How well do first-principles methods describe chalcopyrite CuInTe2?

Electronic dielectric constant
- calculated, r2SCAN+rVV10 with independent particles and HSE06's gap, on the r2SCAN+rVV10 structure: 10.3
- calculated, r2SCAN+rVV10 shifted to the HSE06 gap: 10.3
- calculated, r²SCAN: 11.76
- calculated, r2SCAN+rVV10 with independent particles and r2SCAN+rVV10's gap, on the r2SCAN+rVV10 structure: 12.2
- experiment: 9.2 (298 K)
- experiment: 9.3

Thermal expansion at 300 K
- calculated, PET-OMAD-S (machine-learned potential): 7.56 10⁻⁶/K
- calculated, first-order quasi-harmonic phonons in HSE06 (with r2SCAN's k-mesh correction): 10.5 10⁻⁶/K
- calculated, r2SCAN+rVV10: 8.8 10⁻⁶/K
- calculated, r2SCAN, quasi-harmonic to first order: 9.9 10⁻⁶/K
- calculated, r²SCAN: 10.6 10⁻⁶/K
- calculated, fully quasi-harmonic phonons in HSE06 (with r2SCAN's k-mesh correction): 11.3 10⁻⁶/K
- calculated, GGA-PBEsol: 7.688 10⁻⁶/K
- experiment: 9.29 10⁻⁶/K (300 K, quoted from Novikova)
- experiment: 7.1 10⁻⁶/K
- experiment: 8.6 10⁻⁶/K (300 K, quoted from Petrov and Shtrum)

Debye temperature
- calculated, BEEF-vdW: 184 K
- calculated, PBE0: 205 K
- calculated, GGA-PBEsol: 199 K
- calculated, r2SCAN+D4: 203 K
- calculated, PET-OMAD-S (machine-learned potential): 187 K
- calculated, SCAN: 204 K
- calculated, GGA-PBE: 192 K
- calculated, HSE: 203 K
- calculated, rev-vdW-DF2: 188 K
- calculated, revTPSS: 193 K
- calculated, vdW-DF2: 174 K
- calculated, r²SCAN: 204 K
- calculated, BLYP: 187 K
- calculated, LDA: 204 K
- experiment: 195 K (calorimetric, specific heat)

Young's modulus
- calculated, MS2: 56.1 GPa
- calculated, PBE0: 56.6 GPa
- calculated, r²SCAN: 57 GPa
- calculated, GGA-PBE: 50.7 GPa
- calculated, GGA-PBEsol: 54.96 GPa
- calculated, LDA: 59.6 GPa
- calculated, CHGNet 0.3.0 (machine-learned potential): 4.94 GPa
- calculated, vdW-DF2: 40.2 GPa
- calculated, HSE06+D3: 57.9 GPa
- calculated, revPBE+D3: 51.2 GPa
- calculated, r2SCAN0: 59.3 GPa
- calculated, HSE: 55.9 GPa
- calculated, optB88-vdW: 46.33 GPa
- calculated, revTPSS: 52 GPa
- experiment: 64 GPa (chalcopyrite, ultrasound)

Formation energy
- calculated, HSE: -0.429 eV/atom
- calculated, GGA-PBE: -0.274 eV/atom
- calculated, LDA: -0.214 eV/atom
- calculated, MS2: -0.215 eV/atom
- calculated, r2SCAN, corrected for spin-orbit coupling: -0.36 eV/atom
- calculated, r²SCAN: -0.366 eV/atom
- calculated, LAK: -0.422 eV/atom
- calculated, SevenNet-0 (machine-learned potential): -0.297 eV/atom
- calculated, r2SCAN+rVV10: -0.333 eV/atom
- calculated, PBE0: -0.446 eV/atom
- calculated, GGA-PBEsol: -0.221 eV/atom
- calculated, RPBE: -0.292 eV/atom
- calculated, BLYP: -0.351 eV/atom
- calculated, rev-vdW-DF2: -0.224 eV/atom
- experiment: -107.1 kJ/mol, or -0.2775 eV/atom (formation enthalpy)

Lattice thermal conductivity at 300 K
- calculated, GGA-PBEsol: 8.384 W/(m K)
- calculated, Boltzmann equation in r2SCAN+rVV10: 8.13 W/(m K)
- calculated, Boltzmann equation in the hybrid HSE06, by the Boltzmann equation in HSE06: 6.85 W/(m K)
- calculated, PET-MAD-S 1.6 (machine-learned potential): 8.653 W/(m K)
- calculated, r2SCAN+rVV10: 7.9 W/(m K)
- calculated, Slack's formula on r2SCAN+rVV10's elastic constants: 2 W/(m K)
- calculated, r²SCAN: 7.796 W/(m K)
- calculated, Boltzmann equation in PET-MAD, on a structure that the potential relaxed and DFT didn't, by the Boltzmann equation in a learned potential: 8.6 W/(m K)
- calculated, Boltzmann equation in the hybrid HSE06: 6.9 W/(m K)
- calculated, PET-OMAD-S (machine-learned potential): 6.628 W/(m K)
- calculated, PET-OMat-S (machine-learned potential): 6.036 W/(m K)
- experiment: 4.9 W/(m K) (thermal conductivity, chalcopyrite, 300 K)
- experiment: 6.12 W/(m K) (thermal conductivity, polycrystal, 295 K, laser flash)
- experiment: 6.2 W/(m K) (thermal conductivity, 295 K)
- experiment: 5.5 W/(m K) (thermal conductivity, polycrystal, 300 K)